DFT results

With DFT (PBEsol), we obtain for yttrium fluoroselenide (YSeF) [R-3m] a computed minimum direct energy gap of 3.115 eV.
Calculations on cubic boron arsenide [F-43m] (+3.6% uniaxial strain along [111], other dimensions held) with GW (G0W0 from PBE) yield a computed minimum direct energy gap of 3.440 eV. In the lab, unstrained BAs (zinc blende, F-43m) shows a smallest direct gap of 4.12 eV (300 K, spectroscopic ellipsometry).
With DFT (PBE), we obtain for hexagonal diamond Si [P63/mmc] (+1% uniaxial strain along [11-20]) a computed minimum direct energy gap of 0.857 eV. Measurements on unstrained Si (crystalline silicon, Fd-3m) find a smallest direct gap of 3.35 eV (E0' transition).
With HSEsol, we obtain for zinc-blende aluminum antimonide (-3% uniaxial strain along [110]) a computed minimum direct energy gap of 2.195 eV. In the lab, unstrained AlSb (zincblende, F-43m) shows a smallest direct gap of 2.39 eV (at zone centre, extrapolated to 0 K).
With revPBE, we obtain for strontium sulfide (SrS) [Fm-3m] (on the lattice of CaS) a computed minimum direct energy gap of 2.728 eV. As measured, unstrained SrS (phase not stated) has a smallest direct gap of 4.83 eV (2 K, at X).
Calculations on bismuth oxyselenide (Bi2O2Se) [I4/mmm] with GW (G0W0 from PBE) yield a computed minimum direct energy gap of 2.072 eV.
Calculations on TiSiC2 [P3m1] (+2% uniaxial strain along [0001], other dimensions held) with DFT (PBEsol) yield a computed minimum direct energy gap of 1.053 eV.
Calculations on AlIn2N3 [P-3m1] (+4.5% shear strain between [0001] and [11-20]) with TPSS yield a computed minimum direct energy gap of 1.195 eV.
With HSEsol, we obtain for half-Heusler CoZrAs a computed minimum direct energy gap of 2.726 eV.
Calculations on ordered Mg0.5Zn0.5O [P-6m2] (+1% biaxial strain in the (0001) plane) with HSE06@PBE yield a computed minimum direct energy gap of 3.812 eV. Measurements on Mg0.5Zn0.5O (alloy, P63mc) find a band gap of 4.5 eV (film).
Calculations on wurtzite magnesium selenide [P6_3mc] with PBE0 yield a computed minimum direct energy gap of 4.151 eV. Experiment gives MgSe (zinc blende, F-43m) a band gap of 4.05 eV (300 K).
With WC, we obtain for TiSi2C3 [P3m1] (-1.5% biaxial strain in the (0001) plane) a computed minimum direct energy gap of 1.166 eV.
With GLLB-SC, we obtain for BeZnSeTe [R3m] (+1% uniaxial strain along [0001]) a computed minimum direct energy gap of 2.334 eV.
With r2SCAN+SOC, we obtain for ordered Sc0.5Ga0.5N [P3m1] (on the lattice of ScInN2) a computed minimum direct energy gap of 1.835 eV.
With GW (G0W0 from PBE), we obtain for antifluorite sodium selenide (at 2 GPa) a computed minimum direct energy gap of 3.896 eV.
Calculations on cesium potassium antimonide (CsK2Sb) [Fm-3m] with PBE0@PBE yield a computed minimum direct energy gap of 2.180 eV. Measurements on it find a band gap of 1.0 eV (cubic, p-type photocathode).